Simulation summary

monoclinic S1 Sc1 Te1 [C2/m, monoclinic] by DFT-r2SCAN => cell volume per atom 28.4 Å³ per atom
rhombohedral Al1 Co1 O3 [R3c, rhombohedral] by DFT-r2SCAN => cell volume per atom 8.5 Å³ per atom
orthorhombic Ca3 Fe12 Li1 O48 Ti16 [Fmm2, orthorhombic] by r2SCAN+U => cell volume per atom 10.4 Å³ per atom
Li2HgBr4 [Fd-3m] by r2SCAN+rVV10 => cell volume per atom 25.6 Å³ per atom
rhombohedral Gd3 Lu1 O14 Ti4 [R-3m, rhombohedral] by DFT-r2SCAN => cell volume per atom 11.8 Å³ per atom
LiSbSeS [Pnma] by r2SCAN+rVV10 => cell volume per atom 23.4 Å³ per atom
orthorhombic B2 In1 Mo1 Nb1 [Immm, orthorhombic] by r2SCAN+rVV10 => cell volume per atom 13.8 Å³ per atom
Ac [Fm-3m] by DFT-r2SCAN => cell volume per atom 46.3 Å³ per atom
tetragonal Ca1 Mg4 S1 Se4 [I4/m, tetragonal] by r2SCAN+rVV10 => cell volume per atom 20.9 Å³ per atom
monoclinic O15 V8 [C2/m, monoclinic] by DFT-r2SCAN => cell volume per atom 11.0 Å³ per atom; vs experiment: O15 V8 (P-1): volume = 9.90 Å³/atom (diffraction)
cubic N6 Nd4 O5 Si4 [P2<sub>1</sub>3, cubic] by DFT-r2SCAN => cell volume per atom 13.9 Å³ per atom
tetragonal Rh1 S2 Ta6 [I4/mmm, tetragonal] by rev-vdW-DF2 => cell volume per atom 16.9 Å³ per atom